First-principles data

## ScAl$_2$Si(100) slab (space group I$\bar{4}$m2, No. 119), thickness t = 7.7 Å
DFT (PBEsol) results
electronic DOS in a window of about ±0.2 eV centered on the Fermi energy: 0.550 states/eV per atom

## Hf$_5$TiN$_6$ (space group P$\bar{6}$m2, No. 187), Nb$_{Hf}$ center (site 3 of 3), substitution level 1/20
r2SCAN meta-GGA results
electronic DOS in a window of about ±0.4 eV centered on the Fermi energy: 0.255 states/eV per atom

## Y$_2$Sb(100) slab (space group P4/nmm, No. 129), thickness t = 11.0 Å
r2SCAN meta-GGA results
electronic DOS in a window of about ±0.2 eV centered on the Fermi energy: 1.048 states/eV per atom

## Ge$_3$Si$_{11}$ (space group Cm, No. 8)
GFN1-xTB (tight binding) results
Voigt–Reuss–Hill shear modulus: 43.58 GPa
Young's modulus (Voigt–Reuss–Hill average): 111.1 GPa
VRH Poisson's ratio: 0.275
empirically predicted hardness H$_V$: 6.580 GPa

## Cu$_2$SiSeTe$_2$ (space group Cmc2$_1$, No. 36)
DFT (PBEsol) results
calculated energy gap: 0.27 eV

## Ca$_3$Sn$_2$O$_7$ (space group Cmc2$_1$, No. 36)
rSCAN results
calculated width of the largest electronic gap close to E$_F$: 3.480 eV
calculated E$_{gap}$ (HOMO-LUMO): 3.480 eV

## Ir$_3$PtAl$_4$ (space group P4/mmm, No. 123), neutral H$_{i}$ center, 32-atom host supercell
optB88-vdW results
electronic DOS in a window of about ±0.4 eV centered on the Fermi energy: 0.212 states/eV per atom

## Rh$_3$Ni$_2$CuAl$_6$(001) slab (space group C2/m, No. 12), thickness t = 6.2 Å
DFT (PBEsol) results
remark: doubtful
electronic DOS in a window of about ±0.2 eV centered on the Fermi energy: 0.447 states/eV per atom

## LaSc$_2$Ni(110) slab (space group P4/mmm, No. 123), thickness t = 6.9 Å
SevenNet-l3i5 (machine-learned potential) results
γ$_{surf}$: 0.60 J/m²

## Ga7AlN6P2 (space group Pm), neutral O interstitial, 32-atom cell
HISS results
remark: doubtful
calculated width of the largest electronic gap close to E$_F$: 1.244 eV

## La$_3$In$_2$Ga$_2$(010) slab (space group C2/m, No. 12), thickness t = 8.3 Å
r2SCAN meta-GGA results
γ$_{surf}$: 0.97 J/m²

## MgAgAs-type LuPtSb(110) slab, thickness t = 6.8 Å
HISS results
calculated energy gap: 0.34 eV

## Zn$_4$B$_6$O$_{13}$ (space group I$\bar{4}$3m, No. 217)
DFT (PBEsol) results
calculated width of the largest electronic gap close to E$_F$: 3.481 eV
calculated E$_{gap}$ (HOMO-LUMO): 3.481 eV
lab value: band gap 5.8 eV

## Ti$_2$PdSi$_2$ (space group P4/mbm, No. 127), neutral V$_{Si}$ center, relative to the pure elements, supercell of 30 atoms
DFT-LDA results
remark: doubtful: it includes the strain energy of another functional's geometry
ΔE$_f$: 3.06 eV

## KIBr$_2$(11$\bar{2}$0) slab (space group R$\bar{3}$m, No. 166), thickness t = 7.9 Å
N12 results
CBM depth below vacuum: 3.61 eV

## Ir$_2$CuZn(110) slab (space group P4mm, No. 99), thickness t = 3.8 Å
DFT (PBEsol) results
γ$_{surf}$: 2.50 J/m²

## Mo$_2$SSe$_2$Te (space group Cm, No. 8)
rVV10 results
remark: without LO-TO splitting
highest Γ-point phonon frequency: 372 1/cm

## phenacite-type germanium(IV) nitride, Ni$_{Ge}$ center, substitution level 1/18
DD-RSH-CAM results
remark: doubtful
calculated width of the largest electronic gap close to E$_F$: 2.414 eV

## CoNi(001) slab (space group C2/m, No. 12), thickness t = 11.3 Å
DFT (PBEsol) results
average nearest-neighbor distance: 2.410 angstrom
film thickness t from the outermost nuclear positions: 9.626 angstrom
min. internuclear distance: 2.388 angstrom

## Y$_2$NiZn(110) slab (space group Fm$\bar{3}$m, No. 225), thickness t = 12.1 Å
HSE06 hybrid DFT results
calculated energy gap: 0.00 eV

## Ca$_2$LaY(110) slab (space group P4mm, No. 99), thickness t = 5.3 Å
DFT (PBEsol) results
remark: doubtful
electronic DOS in a window of about ±0.2 eV centered on the Fermi energy: 1.691 states/eV per atom

## CaMn$_2$Bi$_2$ (space group P2$_1$/m, No. 11)
DFT (PBEsol) results
remark: not the ground state
electronic DOS in a window of about ±0.4 eV centered on the Fermi energy: 0.751 states/eV per atom
spin polarisation in the vicinity of the Fermi level: -22.44 %
Voigt–Reuss–Hill shear modulus: 25.20 GPa
Young's modulus (Voigt–Reuss–Hill average): 63.50 GPa
largest single-site spin moment (m$_{max}$): 3.498 μ_B
VRH Poisson's ratio: 0.260
lab value: CaMn2Bi2 (trigonal CaAl2Si2-type, P-3m1): ordered moment 3.85 μB (for Mn, neutron diffraction)

## K$_4$ZnSb$_2$ (space group R$\bar{3}$m, No. 166), Cu$_{Zn}$ center, substitution level 1/4
DFT (PBEsol) results
net spin magnetic moment per cell: 1 μ_B
largest single-site spin moment (m$_{max}$): 0.100 μ_B

## wolframite-type GaTaO4 (space group P2/c), Rh substituting for Ta, 1 in 4
SCAN+rVV10 results
net spin magnetic moment per cell: 2 μ_B
largest single-site spin moment (m$_{max}$): 0.915 μ_B

## InHf$_5$N$_4$ (space group C2/m, No. 12)
PET-MAD-S 1.6 (machine-learned potential) results
mean atomic volume: 14.3 Å³ per atom

## HfSc$_5$Ru$_8$In$_2$ (space group P2/m, No. 10)
r2SCAN meta-GGA results
electronic DOS in a window of about ±0.4 eV centered on the Fermi energy: 0.754 states/eV per atom
enthalpy of mixing ΔH$_{mix}$ from the R$\bar{3}$m end members Hf$_3$Ru$_4$In and Sc$_3$Ru$_4$In: -12.47 meV/atom

## Li$_8$N$_2$Te (space group I4$_1$md, No. 109), Se$_{N}$ center, substitution level 1/8
r2SCAN meta-GGA results
ΔE$_{sub}$: -0.03 eV

## TiPdGe (space group P-62m), Sb substituting for Pd, 16.7% Sb
rev-vdW-DF2 results
electronic DOS in a window of about ±0.4 eV centered on the Fermi energy: 0.747 states/eV per atom

## PdTaF$_6$ (space group C2/m, No. 12), nanosheet, 1L nanosheet
rVV10 results
energy of cleavage: 0.31 J/m²

## K$_2$Rb$_2$CdP$_2$ (space group R3m, No. 160)
N12-SX results
calculated energy gap: 1.49 eV

## Na5BrI4 (space group I4/mmm), Se substituting for I (site 2 of 2), 1 in 12
DFT (PBEsol) results
net spin magnetic moment per cell: 1 μ_B
largest single-site spin moment (m$_{max}$): 0.618 μ_B

## VW$_5$Mo$_6$(001) slab (space group Immm, No. 71), thickness t = 6.6 Å
r2SCAN+SOC results
electronic DOS in a window of about ±0.2 eV centered on the Fermi energy: 0.829 states/eV per atom